Computed values

Ge3 Rh3 Ta1 in Pmc21 (spin-paired calculation) was studied in r2SCAN, where its calculated band gap equals 0.0 eV.
Ge1 O5 Si1 Zn1 in P2/c was studied in r2SCAN, where its formation energy equals -2.2 eV/atom.
Experimentally, V2O5 (Pmmn) has a smallest direct gap of 2.3 eV (powder, diffuse reflectance). Within r²SCAN+rVV10, V2O5 (vanadia) in F-43m is found to have a calculated least direct gap of 1.27 eV.
Within G0W0 from r²SCAN, C28H2O10N28S4 in P-1 is found to have a calculated excess of the least direct gap over the band gap by G0W0, before the exciton of 0.05 eV.
Within r2SCAN, the Os9 W1(0001) surface in P63/mmc is found to have a work function of 5.1 eV.
Within r2SCAN, V2FeB2 in P4/mbm is found to have a bulk modulus of 262 GPa.
Sc3PbB in Pm-3m was studied in r2SCAN, where its bulk modulus equals 84 GPa.
Co2 Sc1 Ti1 in Fm-3m was studied in r2SCAN, where its volume equals 14 Å³/atom.
When Bi (R-3m) is measured, the volume is 35.07 Å³/atom (78 K, diffraction). Within r²SCAN+rVV10, Bi (elemental bismuth) in R-3 is found to have a volume of 37 Å³/atom.
V5Si3 (pentavanadium trisilicide) in I4/mcm was studied in r2SCAN, where its bulk modulus equals 203 GPa.
Within r²SCAN+rVV10, Tl2Hg3Te4 in P21 is found to have a net magnetic moment of 0.0 μB/atom.
Within r2SCAN, Ba1 K1 Sb1 in F-43m is found to have a formation energy of -1.0 eV/atom.
the chalcopyrite magnesium silicon arsenide(110) surface in I-42d was studied in r2SCAN, where its surface energy equals 0.7 J/m2.
Within r2SCAN, the (001) surface of chalcopyrite NaPN2 in I-42d is found to have a surface energy of 1.9 J/m2.
Cs2 O3 Rh1 in Immm was studied in r2SCAN, where its density equals 5.35 g/cm³, its energy above competing phases equals 79 meV/atom, its cohesive energy equals 3.72 eV/atom and its states at Fermi level equals 0.33 per eV per atom.
Within r²SCAN+rVV10, Al1 Sc1 Se5 Zr1 in C2/m is found to have a formation energy of -1.5 eV/atom.